## rhombohedral Nb4C3 (R3m)
DFT-PBEsol results
atomic volume: 12.2 Å³/atom

## monoclinic TeSe (P2)
r2SCAN+rVV10 results
atomic volume: 30.9 Å³/atom

## Sn4P3 (R-3m)
PET-OMat-S (machine-learned potential) results
atomic volume: 24.3 Å³/atom

## orthorhombic La2HfTiO7 (Imma)
DFT (r2SCAN) results
atomic volume: 13.5 Å³/atom

## rhombohedral ordered ZnSn0.5Ge0.5O3 (R3)
SevenNet-0 (machine-learned potential) results
atomic volume: 11.1 Å³/atom

## In3AlP3As (Aem2)
DFT-PBEsol results
atomic volume: 24.6 Å³/atom

## rhombohedral VTaC2 (R-3m)
DFT (r2SCAN) results
atomic volume: 10.1 Å³/atom

## hexagonal Mn2BiAs (P-6m2)
DFT-PBEsol results
atomic volume: 18.1 Å³/atom

## triclinic ordered Sn0.25Ge0.25Si0.5O2 (P1)
rigid-ion Morse (force field) results
atomic volume: 21.9 Å³/atom

## cubic Si7C (P-43m)
GFN1-xTB (tight binding) results
atomic volume: 18.9 Å³/atom

## hexagonal KMgAs (P63mc)
MACE-MPA-0 (machine-learned potential) results
atomic volume: 33.5 Å³/atom

## SrSO3 (P21/m)
DFT (r2SCAN) results
atomic volume: 14.1 Å³/atom

## monoclinic ordered Mo0.5W0.5Se2 (C2/m)
PBE+D3(BJ) results
atomic volume: 19.8 Å³/atom

## aluminium arsenide (AlAs)
GFN1-xTB (tight binding) results
atomic volume: 21.7 Å³/atom
experiment: volume = 22.67 Å³/atom (diffraction)

## tetragonal Y2TiAlN4 (P-42m)
DFT-PBEsol results
atomic volume: 14.2 Å³/atom

## monoclinic Ba3PbS2O10 (Cm)
DFT-PBE results
atomic volume: 18.3 Å³/atom

## orthorhombic ordered W0.5Mo0.5Ge0.5Si1.5 (Amm2)
DFT-PBE results
atomic volume: 14.1 Å³/atom

## rhombohedral ordered PbS0.5Se0.5 (R-3m)
PET-MAD-S 1.6 (machine-learned potential) results
atomic volume: 28.1 Å³/atom

## Pd4TeSe7 (R3)
DFT-PBEsol results
atomic volume: 20.0 Å³/atom

## orthorhombic diantimony triselenide (Sb2Se3) (Pnma)
PBE+D3 results
atomic volume: 28.2 Å³/atom
experiment: volume = 26.92 Å³/atom (diffraction)

## monoclinic ordered Zr0.5Ti0.5O2 (Pc)
MACE-MPA-0 (machine-learned potential) results
atomic volume: 11.4 Å³/atom

## InAl3As3P (Cm)
DFT (r2SCAN) results
atomic volume: 23.5 Å³/atom

## orthorhombic ordered In0.5Al0.5As0.5Sb0.5 (Pmm2)
PET-OMat-S (machine-learned potential) results
atomic volume: 29.7 Å³/atom

## rhombohedral Li3NbTe3S (R3m)
DFT-PBEsol results
atomic volume: 32.3 Å³/atom